Computed values

Compound & Space group & Case & Theory & Remark & Result & observed \\
\hline
CdZnAs$_4$ & Pc & - & HSE06 hybrid DFT & - & calculated band gap 1.63 eV & - \\
CuBe$_4$O$_5$ & C2 & - & r2SCAN+U & the magnetic order is undecided & net moment 0.10 μB per atom & - \\
normal spinel MgAl$_2$O$_4$ & - & - & HSE06 hybrid DFT & - & net moment 0.00 μB per atom & - \\
Sr$_2$HgGe & Fm$\bar{3}$m & temperature: 300 & Boltzmann equation in r2SCAN & - & mean lattice thermal conductivity at 300 K by the Boltzmann equation in r2SCAN 0.94 W/(m K); lattice thermal conductivity in its worst direction at 300 K by the Boltzmann equation in r2SCAN 0.94 W/(m K); ratio of the best direction's lattice thermal conductivity to the worst's at 300 K by the Boltzmann equation in r2SCAN 1.00; mean width of the phonons, as a share of their frequency, in r2SCAN at 300 K 5.7 %; share of the lattice thermal conductivity that is tunnelling between modes at 300 K by the Boltzmann equation in r2SCAN 13.27 % & - \\
BaLa5In2 & P4/mmm & - & PBEsol with the coupling to phonons & - & Sommerfeld coefficient γ 46.38 mJ/(mol K²) & - \\
tellurite (TeO$_2$) & - & - & HSE06+D3 & - & energy of formation -0.99 eV per atom & formation enthalpy -77.1 kcal/mol (tellurite) \\
Au8Si3 & Ibam & - & r2SCAN, from the Fermi surface & - & mean plasma frequency 4.00 eV & - \\
Na$_4$GaAlTa$_2$O$_{10}$ & Pmc2$_1$ & - & an optimally tuned hybrid with spin-orbit coupling & - & calculated band gap 5.46 eV & - \\
NbGaSi & Cmcm & - & rev-vdW-DF2 & - & density 6.80 g/cm³; energy above competing phases 6 meV/atom; states at Fermi level 0.24 per eV per atom & - \\
KVO$_3$ & Pma2 & - & r2SCAN meta-GGA & - & volume 16.4 Å³ per atom & KVO3 (Pbcm): volume 15.87 Å³/atom (diffraction) \\
YCu3Sc2S6 & P2/m & - & r2SCAN meta-GGA & - & net moment 0.00 μB per atom & - \\
Cu$_2$HgSiSe$_4$ & I$\bar{4}$2m & - & r2SCAN meta-GGA & - & energy of formation -0.35 eV per atom & - \\
Ta$_5$SiSb$_2$ & I4/mcm & - & r2SCAN+rVV10 & - & volume 17.6 Å³ per atom & - \\
RbKPt & Pnma & - & a fit to the RPA's screening (on r2SCAN's bands) & - & inverse range of the screening 1.14 Å⁻¹ & - \\
KLuPt2 & R-3m & - & r2SCAN+rVV10 & - & volume 26.1 Å³ per atom & - \\
Gd$_2$TiGeO$_7$ & Imma & - & a learned potential, harmonic, on a structure that the potential relaxed and DFT didn't & - & lowest optical phonon at Γ (negative if imaginary) by a learned potential 47 cm⁻¹; highest phonon at Γ without the LO shift by a learned potential 774 cm⁻¹; lowest phonon among the waves that double the cell (negative if imaginary) by a learned potential 52 cm⁻¹; most imaginary phonon (negative, or 0 if there is none) by a learned potential 0 cm⁻¹; top of the phonon spectrum by a learned potential 795 cm⁻¹; mean phonon frequency by a learned potential 362 cm⁻¹ & - \\